Calculated properties

With HSE06 hybrid DFT, we obtain for Mg4Be6O(PO4)6 in P23 a theoretical direct band gap of 6.45 eV.
In the lab, Sr2SiO4 (Pnma) shows a density of 4.5 g/cm³ (orthorhombic, 298 K). Calculations on orthorhombic Sr2SiO4 in Pnma, orthorhombic with HSE06 hybrid DFT yield a theoretical direct band gap of 5.30 eV, a theoretical SOC-corrected band gap of 5.21 eV, a density of 3.95 g/cm3 and an E_hull (compound itself excluded from the hull) of 25 meV/atom.
With HSE06 hybrid DFT, we obtain for normal spinel In2MgS4 a theoretical direct band gap of 2.75 eV.
When LaLuO3 (Pnma) is measured, the optical gap is 5.6 eV (at an unstated temperature, on a single crystal). With HSE06 hybrid DFT, we obtain for LaLuO3 in R-3 (no spin) a theoretical direct band gap of 4.76 eV and a density of 7.47 g/cm3.
Calculations on Na13Nb4O17 in P-1 with HSE06 hybrid DFT yield a theoretical direct band gap of 4.17 eV.
With HSE06 hybrid DFT, we obtain for orthorhombic Cu3B5O9 in P212121, orthorhombic a theoretical direct band gap of 3.42 eV.
Calculations on orthorhombic In2Cs2SiP4 in Ibam, orthorhombic with HSE06 hybrid DFT yield a theoretical direct band gap of 2.24 eV.
Calculations on rhombohedral lithium barium bismuth oxide (Li2BaBi4O12) in R-3, rhombohedral with HSE06 hybrid DFT yield a theoretical direct band gap of 2.90 eV and a theoretical SOC-corrected band gap of 2.84 eV.
With HSE06 hybrid DFT, we obtain for orthorhombic YLaSiPoO4 in Pbcm, orthorhombic a theoretical direct band gap of 2.39 eV.
Calculations on hexagonal Ba3Hf3O12B2 in P-62m, hexagonal with HSE06 hybrid DFT yield a theoretical direct band gap of 5.46 eV.
In experiments on AgSbO3 (Fd-3m), the optical gap is 2.3 eV (at room temperature, by spectroscopic ellipsometry, on a polished pressed pellet). Calculations on AgSbO3 in Fd-3m with HSE06 hybrid DFT yield a theoretical direct band gap of 2.12 eV.
Calculations on triclinic InBe2HgCuTe5 in P1, triclinic with HSE06 hybrid DFT yield a theoretical direct band gap of 1.79 eV, a theoretical SOC-corrected band gap of 1.54 eV, a density of 6.20 g/cm3 and an E_hull (compound itself excluded from the hull) of 27 meV/atom.